* aurivilliusite (Hg2IO): PET-MAD-S 1.6+D3(BJ) (machine-learned potential) cell volume per atom 25.3 Å³/atom; vs expt.: volume = 25.21 Å³/atom (diffraction)
* HgS (I4/mmm, #139): rev-vdW-DF2 cell volume per atom 21.2 Å³/atom; vs expt.: HgS (F-43m): volume = 25.05 Å³/atom (diffraction)
* AlMo4S8 (F-43m, #216), under biaxial strain of +1.5% in the (001) plane: MACE-MPA-0 (machine-learned potential) cell volume per atom 18.4 Å³/atom; vs expt.: unstrained AlMo4S8 (F-43m): volume = 17.65 Å³/atom (diffraction)
* GeSiO4 (Cmmm), +3% uniaxial strain along [010]: PET-MAD-S 1.6 (machine-learned potential) cell volume per atom 8.8 Å³/atom
* Nb (Im-3m, #229): LDA cell volume per atom 17.0 Å³/atom; vs expt.: volume = 17.98 Å³/atom (diffraction)
* B6Y (Pm-3m, #221): SevenNet-l3i5 (machine-learned potential) cell volume per atom 9.9 Å³/atom
* W3HfSi5 (Cm): MACE-MPA-0 (machine-learned potential) cell volume per atom 14.8 Å³/atom
* CsNaSe (P4/nmm, #129): GGA-PBEsol cell volume per atom 36.9 Å³/atom; vs expt.: volume = 33.56 Å³/atom (diffraction)
* W5Mo2N7 (P-6m2): r²SCAN cell volume per atom 10.2 Å³/atom
* Al5Ni2 (R-3m, #166), under biaxial strain of +1.6% in the (0001) plane: LDA cell volume per atom 13.9 Å³/atom
* Bi2FeLaO6 (R3, #146): GGA-PBEsol cell volume per atom 14.7 Å³/atom
* W2MoCrN4 (P-3m1), -3% uniaxial strain along [0001]: r²SCAN (remark: doubtful) cell volume per atom 9.5 Å³/atom